Crystal & Space group & measured & Method & Calculated energy gap [eV] \\
\hline
monoclinic LiNb3O8 & P21/c & band gap 3.71 eV (powder, diffuse reflectance) & r²SCAN0 & 5.83 \\